crystal & space group & system & method & result & lab value \\
\hline
GaAl$_{3}$N$_{4}$ & P3m1 & - & DFT-LDA & computed band gap E$_{g}$ 3.52 eV & Al0.75Ga0.25N (alloy, wurtzite, P63mc): band gap 5.25 eV (film, 300 K, deep-UV photoluminescence) \\
cubic BaTiO$_{3}$ & Pm$\bar{3}$m & uniaxially strained by +1.5% along [001] & rigid-ion Morse (force field) & mean atomic volume 12.9 Å^3/atom & unstrained BaTiO3 (Pm-3m): volume 12.86 Å³/atom (diffraction) \\